According to r²SCAN+rVV10, cristobalite-type BAsO4 (I-4) has a shear modulus of elasticity of 47 GPa and an E-modulus of 112 GPa.
At the r2SCAN level, orthorhombic manganese nickel phosphide (Mn3NiP2) (Pmc2_1) shows a shear modulus of elasticity of 68 GPa and an E-modulus of 167 GPa.
According to r2SCAN, tetragonal intermetallic ScTi2W (P4/mmm) (spin polarisation off) has a shear modulus of elasticity of 41.7 GPa and an E-modulus of 111 GPa.
At the r²SCAN+U level, EuCu3O4 (Pm-3n) shows a shear modulus of elasticity of 60 GPa and an E-modulus of 160 GPa.
At the r2SCAN level, hexagonal titanium vanadium germanide (Ti3V2Ge3) (P6_3/mcm) shows a shear modulus of elasticity of 91 GPa and an E-modulus of 225 GPa.
According to r2SCAN, BiScO3 (R3c) has a shear modulus of elasticity of 42 GPa and an E-modulus of 109 GPa.
Measurements on Al2TiO5 (Cmcm) find a Young's modulus of 18 GPa (300 to 1260 K, mean over range, likely microcracked ceramic). According to r²SCAN+U, beta-Al2TiO5 (Cmcm) has a shear modulus of elasticity of 105 GPa and an E-modulus of 268 GPa.
According to r²SCAN+rVV10, Tl3SiTe3 (P-1) has a shear modulus of elasticity of 8 GPa and an E-modulus of 21 GPa.
At the r2SCAN level, monoclinic Ga7BN8 (Cm) shows a shear modulus of elasticity of 123 GPa and an E-modulus of 309 GPa.
According to r2SCAN, tetragonal silver mercury aluminum telluride (AgHg2AlTe4) (I-42m) has a shear modulus of elasticity of 15 GPa and an E-modulus of 41 GPa.
According to r2SCAN, monoclinic Mg2SnGeN4 (Pc) has a shear modulus of elasticity of 78 GPa and an E-modulus of 198 GPa.
At the r²SCAN+rVV10 level, orthorhombic silver selenide (Ag2Se) (P2_12_12_1) shows a shear modulus of elasticity of 15 GPa and an E-modulus of 42 GPa.
At the r2SCAN level, tetragonal intermetallic Tb2CoGa8 (P4/mmm) shows a shear modulus of elasticity of 56 GPa and an E-modulus of 138 GPa.
In the lab, CrTaO4 (alloy, P42/mnm) shows a shear modulus of 107 GPa and a Young's modulus of 268 GPa. According to r²SCAN+U, tetragonal chromium tantalum oxide (CrTaO4) (I4_1md) has a shear modulus of elasticity of 115 GPa and an E-modulus of 296 GPa.
At the r2SCAN level, orthorhombic copper magnesium indium selenide (CuMg2InSe4) (Pmn2_1) shows a shear modulus of elasticity of 19 GPa and an E-modulus of 52 GPa.
At the r²SCAN+rVV10 level, As2Te3 (P21/c) shows a shear modulus of elasticity of 13 GPa and an E-modulus of 31 GPa.
According to r2SCAN, Lu3SeS2 (P-3m1) has a shear modulus of elasticity of 44 GPa and an E-modulus of 115 GPa.
At the r²SCAN+rVV10 level, tetragonal bismuth copper selenide (BiCu3Se4) (I-42m) shows a shear modulus of elasticity of 17 GPa and an E-modulus of 46 GPa.
According to r2SCAN, trigonal barium strontium oxide (BaSr2O3) (P-3m1) has a shear modulus of elasticity of 50 GPa and an E-modulus of 126 GPa.
At the r2SCAN level, tetragonal Mg2SeS (P-4m2) shows a shear modulus of elasticity of 19 GPa and an E-modulus of 52 GPa.
According to r²SCAN+rVV10, orthorhombic Mg2ZnSe2S (Cmc2_1) has a shear modulus of elasticity of 21 GPa and an E-modulus of 56 GPa.
At the r²SCAN+rVV10 level, ternary skutterudite Ge3Ir2Se3 shows a shear modulus of elasticity of 78 GPa and an E-modulus of 194 GPa.
At the r2SCAN level, Nb2BS (P63/mmc) shows a shear modulus of elasticity of 126 GPa and an E-modulus of 309 GPa.
According to r²SCAN+rVV10, orthorhombic LaInO3 (Pnma) has a shear modulus of elasticity of 64 GPa and an E-modulus of 170 GPa.